ScGaN$_{2}$ (scandium gallium nitride) (P3m1), Sn$_\text{Ga}$ defect, 1 out of 9 / revTPSS / calculated widest gap near the Fermi level 1.640 eV / calculated gap between filled and empty levels 0.000 eV
La$_{2}$NiN$_{2}$ (lanthanum nickel nitride) (I4/mmm), Ni$_\text{N}^{0}$ defect, supercell of 25 atoms / r2SCAN / density of states within about 0.4 eV of the Fermi level 0.304 states/eV per atom
C1 In5 N5 Sc1 (P1), closely spaced dopants / MACE-MPA-0 (machine-learned potential) / interaction energy of the pair (negative for attraction) -0.007 eV
Ca6 Cu2 N4 O1 S1 (I4/mmm) / PBEsol / density of states within about 0.4 eV of the Fermi level 0.464 states/eV per atom / shear modulus (Hill average) 46.66 GPa / Young's modulus (Hill average) 118.3 GPa / highest zone-centre vibration of the computed cell 681.7 cm⁻¹ / energy of mixing from Ca3CuN2O and Ca3CuN2S in the P4/mmm structure 22.51 meV/atom / Poisson's ratio (Hill average) 0.268
Mg$_{2}$InN (magnesium indium nitride) (R-3m), (11-20) facet, film 6.4 angstroms in thickness / TM / work function 3.65 eV
IrCoGa$_{2}$ intermetallic (P4/mmm), (110) facet, film 4.2 angstroms in thickness / PBEsol / surface energy 1.77 J/m2
Cu1 O3 Si1 (Pmma), Mg$_\text{Si}$ defect, 1 out of 8 / r²SCAN+rVV10 (remark: not the ground state) / lattice constant a 8.278 Å / lattice constant b 2.848 Å / lattice constant c 4.696 Å / mean distance from the doped site to its 4 nearest neighbours 1.926 Å / change in volume per atom -1.184 %
Pt5 S1 Se7 Te2 (P1), dopant pair: middle / r²SCAN+D3(BJ) / density of states within about 0.4 eV of the Fermi level 0.245 states/eV per atom / interaction energy of the pair (negative for attraction) 0.033 eV
TaPd5Zn4 (P4/mmm) / HISS / density of states within about 0.4 eV of the Fermi level 0.263 states/eV per atom
BaSr$_{4}$O$_{5}$ (barium strontium oxide) (C2/m), (010) facet, film 7.3 angstroms in thickness / rigid-ion Morse (force field) / surface energy 1.05 J/m2
Ti$_{3}$W$_{5}$ intermetallic (C2/m), Vac$_\text{W}^{0}$ defect (next to 2 Ti and 12 W), 24-atom supercell, Ti-rich conditions / PET-OMat-S (machine-learned potential) / defect formation energy 4.15 eV
Zr$_{4}$Bi$_{2}$Sb (zirconium bismuth antimonide) (I-42d) / HSE06 / density of states within about 0.4 eV of the Fermi level 0.561 states/eV per atom
Cd2 S1 Se1 (P-4m2) / PBEsol / density 5.268 g/cm³ / mean distance to the nearest neighbour 2.561 Å / mean distance from S to its 4 nearest neighbours 2.540 Å / mean distance from Se to its 4 nearest neighbours 2.623 Å
SbAsS3 (Pnma), Se substituting for S (2-fold site), 1 in 24 / LDA / calculated widest gap near the Fermi level 1.193 eV / calculated gap between filled and empty levels 1.193 eV; vs measured: SbAsS3 (amorphous): optical gap 1.93 eV (film, 298 K, indirect allowed Tauc fit, as-prepared, optical transmission)
YSc$_{2}$GaN$_{4}$ (yttrium scandium gallium nitride) (Pm) / AM05 / calculated widest gap near the Fermi level 1.843 eV / calculated gap between filled and empty levels 1.843 eV
Zr$_{6}$RhSb$_{2}$ (zirconium rhodium antimonide) (P31m), H$_\text{i}^{0}$ defect, supercell of 27 atoms / HSE06 / density of states within about 0.4 eV of the Fermi level 0.522 states/eV per atom
RuCo$_{3}$Si$_{4}$ (ruthenium cobalt silicide) (P4/mmm), Vac$_\text{Co}^{0}$ defect (site 1 of 2), supercell of 32 atoms / r2SCAN / density of states within about 0.4 eV of the Fermi level 0.320 states/eV per atom / spin polarisation near the Fermi level 16.71 % / net spin moment of the cell 8.971 μB / largest spin moment on one atom 1.023 μB
P2 Sb2 Sc5 Se1 (C2/m) / r2SCAN / density 4.634 g/cm³ / mean distance to the nearest neighbour 2.695 Å / lattice constant a 12.46 Å / lattice constant b 5.617 Å / lattice constant c 8.787 Å / β of the conventional cell 134.8 °
Ta$_{3}$Mo$_{5}$ intermetallic (R3m), Vac$_\text{Ta}^{0}$ defect (next to 4 Mo and 4 Ta), 32-atom supercell, Ta-rich conditions / LDA (remark: doubtful: it includes the strain energy of another functional's geometry) / defect formation energy 4.07 eV
YWC$_{2}$ (yttrium tungsten carbide) (Pnma) / HSEsol / density of states within about 0.4 eV of the Fermi level 0.246 states/eV per atom
Ge1 O1 Se2 Sr1(100) (P2$_{1}$2$_{1}$2$_{1}$), film 7.0 angstroms in thickness / HSE06 / ionization energy 6.06 eV
B2 RuAl, Cd$_\text{Ru}$ defect, 1 out of 16 / r2SCAN / density of states within about 0.4 eV of the Fermi level 0.642 states/eV per atom
SnZnSe$_{2}$ (tin zinc selenide) (P6$_{3}$mc) / SevenNet-l3i5+D3(BJ) (machine-learned potential) / shear modulus (Hill average) 5.01 GPa / Young's modulus (Hill average) 14.12 GPa / elastic constant C11 50.80 GPa / elastic constant C12 25.32 GPa / elastic constant C13 28.91 GPa / elastic constant C33 24.35 GPa
Mn12Ge2SnSi (Fm-3) / HISS / calculated band gap 0.00 eV
Zr$_{3}$Se$_{4}$ (zirconium selenide), (001) slab, ca. 12 Å thick, outermost selenium exchanged for tellurium / PBEsol / density of states within about 0.2 eV of the Fermi level 0.441 states/eV per atom
SrRuGa (P4/nmm) / optB88-vdW / calculated band gap 0.00 eV
CaAu$_{2}$O$_{4}$ (calcium gold oxide) (I4$_{1}$/a) / HSE06 / lattice constant a 6.028 Å / lattice constant c 10.04 Å; vs measured: a = 5.987, c = 10.043 Å (diffraction)
LaCr$_{2}$P$_{2}$ (lanthanum chromium phosphide) (I4/mmm), (101) facet, film 7.1 angstroms in thickness / PBEsol / density of states within about 0.2 eV of the Fermi level 0.767 states/eV per atom / spin polarisation near the Fermi level -1.76 % / largest spin moment on one atom 2.479 μB
BaMg$_{2}$PtAu intermetallic (I4mm) / PBEsol / elastic constant C33 93.18 GPa / elastic constant C44 22.78 GPa / Poisson's ratio (Hill average) 0.344 / longitudinal speed of sound in a polycrystal 3.276 km/s / transverse speed of sound in a polycrystal 1.597 km/s / elastic Debye temperature 187.1 K
RuRh$_{4}$ intermetallic (R-3m) / OFR2 / calculated band gap 0.00 eV
Fe$_{2}$Co$_{3}$ intermetallic, (0001) slab, ~10 Å thick ({111} of the parent cubic lattice), outermost Fe replaced by Ru / BEEF-vdW / work function 5.43 eV
BeZnS$_{2}$ (beryllium zinc sulfide) (Cm), (010) facet, film 7.2 angstroms in thickness / HSE06 / ionization energy 6.98 eV